First-principles data

[DFT-PBEsol] Ru2Pt [I4/mmm, tetragonal]: N(E) within ~0.2 eV of EF = 0.905 states/eV per atom, mean Fermi speed = 5.297 10⁵ m/s
[DFT (LDA)] Ga2NP [R3m, rhombohedral]: atomic volume = 15.3 A^3/atom
[PET-OMat-S (machine-learned potential)] Pt2Co3Fe5 [R-3m, rhombohedral]: atomic volume = 12.7 A^3/atom
[CHGNet 0.3.0 (machine-learned potential)] TiHfSr2O6 [P4/mmm, tetragonal], -0.5% biaxial strain in the (100) plane: atomic volume = 13.2 A^3/atom
[rev-vdW-DF2] GeS (germanium(II) sulfide) [R3m, rhombohedral]: lattice parameter a = 3.798 Å, c = 9.823 Å, density = 4.251 g/cc, average nearest-neighbour interatomic distance = 2.559 Å, minimum first-shell distance around Ge = 2.559 Å, longest Ge–neighbour distance in the first coordination sphere = 2.559 Å [experiment: GeS (amorphous): density = 3.31 g/cm³]
[DFT-r2SCAN] Al2O3 (aluminium oxide) [R3m, rhombohedral]: wavenumber of the lowest-lying optical phonon at the Brillouin zone centre (negative if imaginary) = 235.3 cm⁻¹
[DFT-PBE] Ga6AsSb5 [Cm, monoclinic] (remark: doubtful: it includes the strain energy of another functional's geometry): E_f = -0.17 eV atom⁻¹
[DFT (LDA)] ordered Sn0.5Si0.5O2 [P2, monoclinic] (remark: doubtful: it includes the strain energy of another functional's geometry): E_f = -2.33 eV atom⁻¹
[LAK] NbPb2ScO6 [Amm2, orthorhombic], -1% biaxial strain in the (001) plane: atomic volume = 14.4 A^3/atom
[optB88-vdW] RbLaF4 [R-3m], +0.8% biaxial strain in the (0001) plane (remark: doubtful): orientationally averaged effective hole mass (harmonic average) = 5.138 m_0
[MACE-MPA-0 (machine-learned potential)] PtIr [R-3m, rhombohedral]: atomic volume = 14.9 A^3/atom
[DFT-PBEsol] monoclinic copper germanium sulphide [Cc, monoclinic], +2% biaxial strain in the (001) plane: longest S–neighbour distance in the first coordination sphere = 2.362 Å, out-of-plane strain ε⊥ for the (001) orientation = -1.404 %
[GFN1-xTB (tight binding)] In3Ga2N5 [Cm], +1.5% uniaxial strain along [010]: strain energy Es = 1.055 meV atom⁻¹, uniaxial tensile stress (negative in compression) = 1.473 GPa
[DFT-PBE] ordered Mg0.5Zn0.5Se [P3m1, trigonal]: lattice parameter a = 4.147 Å, c = 6.787 Å, density = 4.069 g/cc, average nearest-neighbour interatomic distance = 2.513 Å, minimum first-shell distance around Zn = 2.486 Å, longest Zn–neighbour distance in the first coordination sphere = 2.524 Å
[DFT-PBEsol] IrCS4 [P2_1/c, monoclinic], +1.5% uniaxial strain along [100]: longest C–neighbour distance in the first coordination sphere = 1.575 Å, mean ε_trans = -0.139 %
[DFT-PBEsol] PbMgSSe [R3m, rhombohedral]: computed E_gap = 0.74 eV
[DFT-PBEsol] HfZrN2 [P-6m2], +1.6% uniaxial strain along [1-100], other dimensions held: N(E) within ~0.2 eV of EF = 0.256 states/eV per atom, strain energy Es = 4.611 meV atom⁻¹, uniaxial tensile stress (negative in compression) = 8.110 GPa
[DFT (LDA)] ordered Mg0.5Zn0.5O [Cm, monoclinic]: atomic volume = 11.6 A^3/atom
[DFT (LDA)] ordered Ge0.5Si0.5O2 [Cmmm, orthorhombic], +3% biaxial strain in the (001) plane, other dimensions held: computed E_gap = 2.76 eV
[SevenNet-l3i5 (machine-learned potential)] ordered Ga0.5Al0.5N [P3m1, trigonal], at 0.5 GPa: atomic volume = 11.1 A^3/atom
[DFT-PBE] ZnCd2Se3 [I-4m2, tetragonal], +3% biaxial strain in the (001) plane, other dimensions held: orientationally averaged effective hole mass (harmonic average) = 0.143 m_0, strain energy Es = 13.73 meV atom⁻¹, mean biaxial stress (tension positive) = 2.696 GPa
[DFT-PBE] ordered Cd0.5Zn0.5Se [P6_3mc, hexagonal], on the lattice of CdZnS2: computed lowest direct band-gap energy E_dir = 0.968 eV [experiment: unstrained Cd0.5Zn0.5Se (alloy, F-43m): band gap = 2.1 eV (experimental value quoted from Adachi's 2009 compilation)]
[DFT-PBEsol] zinc-blende InP [F-43m], +1% biaxial strain in the (001) plane: strain energy Es = 1.158 meV atom⁻¹, mean biaxial stress (tension positive) = 0.872 GPa
[vdW-DF-cx] hexagonal Na3Sb [P63/mmc], +1% uniaxial strain along [1-100]: atomic volume = 30.1 A^3/atom [experiment: unstrained Na3Sb (P63/mmc): volume = 29.48 Å³/atom (diffraction)]
[DFT-PBE] Al2GaInN4 [P3m1, trigonal], +2% biaxial strain in the (0001) plane: atomic volume = 12.6 A^3/atom
[RPBE] AgRu2Ta [Fm-3m, cubic]: atomic volume = 15.9 A^3/atom
[DFT-PBEsol] Cu2Ni2Co [R3m, rhombohedral]: magnetic moment per atom = 0.44 μB/atom
[HSE06+D3(BJ)-ATM] LaF3 (lanthanum trifluoride) [Pnma, orthorhombic], +1% uniaxial strain along [100], other dimensions held: computed lowest direct band-gap energy E_dir = 9.566 eV [experiment: unstrained LaF3 (P-3c1): band gap = 10.0 eV (approximate value)]
[DFT-PBE] WHfO5 [I4mm, tetragonal]: lattice parameter a = 5.322 Å, c = 9.676 Å, density = 5.359 g/cc, average nearest-neighbour interatomic distance = 1.879 Å, minimum first-shell distance around O = 1.829 Å, longest O–neighbour distance in the first coordination sphere = 2.022 Å
[DFT-PBEsol] AlCuCo [F-43m, cubic]: bulk modulus = 142 GPa
[DFT-r2SCAN] Nb3Bi [Pm-3n]: atomic volume = 19.2 A^3/atom
[SevenNet-l3i5 (machine-learned potential)] Zn4NiMn3 [Cmmm, orthorhombic]: E_f = -0.03 eV atom⁻¹